With DFT-PBE, we obtain for a neutral Al monovacancy (V<sub>Al</sub>) (site 2 of 2) in InGaAlN<sub>3</sub> (space group P3m1, trigonal) (supercell of 36 atoms) (remark: doubtful: the moment doesn't fit the electron count, so bands are partly filled on this k-mesh) a total magnetic moment per cell of 2.839 μ_B and a largest atomic spin magnetic moment of 0.484 μ_B.
Calculations on a P atom occupying a Ge lattice site (P<sub>Ge</sub>) in GeSi<sub>7</sub> (space group R3m, rhombohedral) (1 in every 4 substituted) with DFT-PBEsol yield a substitution energy of 0.10 eV.
Calculations on a two-dimensional (2D) nanosheet of WMoS<sub>2</sub>Se<sub>2</sub> (space group Pm, monoclinic) (thickness of 2 layers) with GLLB-SC yield an electron effective mass of 0.44 m_e.
Calculations on a neutral Si monovacancy (V<sub>Si</sub>) in β-trisilicon tetranitride (supercell of 28 atoms) with DFT-PBE (remark: doubtful: the moment doesn't fit the electron count, so bands are partly filled on this k-mesh) yield a computed largest gap near E<sub>F</sub> of 3.394 eV and a computed HOMO-LUMO gap of 0.000 eV. In the lab, undoped Si3N4 (amorphous) shows a band gap of 5.0 eV (298 K).
Calculations on the α-scandium(10-10) surface (d<sub>slab</sub> = 17.2 Å) with DFT (LDA) yield a DOS within ~0.2 eV of E<sub>F</sub> of 2.047 states/eV per atom.
With PBE+U, we obtain for Sr2SbVO6 (space group Fm-3m) a largest atomic spin magnetic moment of 1.920 μ_B.
Calculations on In substituting for Mg (site 1 of 2) in Mg3Zn2O5 (space group I4/mmm) (1 in 15) with DFT (r2SCAN) yield a lattice constant a of 3.009 Å, a unit-cell parameter c of 21.52 Å, an average nearest-neighbor distance at the 6-coordinate dopant site of 2.179 Å and a change in average atomic volume of 2.803 %.
Calculations on the BaCr<sub>2</sub>As<sub>2</sub>(101) surface (space group I4/mmm, tetragonal) (d<sub>slab</sub> = 7.6 Å) with DFT-PBEsol (remark: not the ground state; doubtful) yield an average nearest-neighbor distance ⟨d<sub>NN</sub>⟩ of 2.551 Å, a separation of the film's two opposite outermost atomic planes of 5.950 Å and a minimum atomic pair distance r<sub>min</sub> of 2.360 Å.
Calculations on a neutral Al monovacancy (V<sub>Al</sub>) in Ga<sub>3</sub>AlAs<sub>4</sub> (space group P1, triclinic) (+1% equibiaxial strain in (001) ∥ cubic {311}, supercell size: 32 atoms) with DFT-PBEsol yield a computed largest gap near E<sub>F</sub> of 0.436 eV and a computed HOMO-LUMO gap of 0.000 eV. When Ga0.75Al0.25As (alloy, F-43m) is measured, the band gap is 1.81 eV (film, 300 K, direct, reflectivity).
Calculations on rock-salt titanium(III) nitride with DFT (LDA) yield a Poisson's ratio ν<sub>H</sub> in the Hill approximation of 0.224, a longitudinal wave velocity of the polycrystalline aggregate of 10.39 km/s, an aggregate shear-wave velocity V<sub>S</sub> of 6.197 km/s and a θ<sub>D</sub> from the mean sound velocity of 979.1 K. In experiments on it, the Poisson's ratio is 0.25, the longitudinal speed of sound is 9.4 km/s (Brillouin scattering), the transverse speed of sound is 5.72 km/s (Brillouin scattering) and the Debye temperature is 636 K (B1, calorimetric, computed per mole of metal atoms, not per mole of all atoms, low-temperature specific heat).
Calculations on B2 NiMn (space group Pm-3m, cubic) with MACE-MPA-0 (machine-learned potential) yield a cell volume per atom of 12.6 Å³ per atom. Experiment gives NiMn (Pm-3m) a volume of 13.23 Å³/atom (diffraction).
Calculations on Ag3AsS3 (space group R3c) with PET-OMat-S (machine-learned potential) (remark: doubtful: it relaxed to a cell whose proportions differ from the given one's by over 8%) yield a heat of formation of -0.11 eV/atom. As measured, it has a formation enthalpy of -0.165 eV per atom (by high-temperature calorimetry).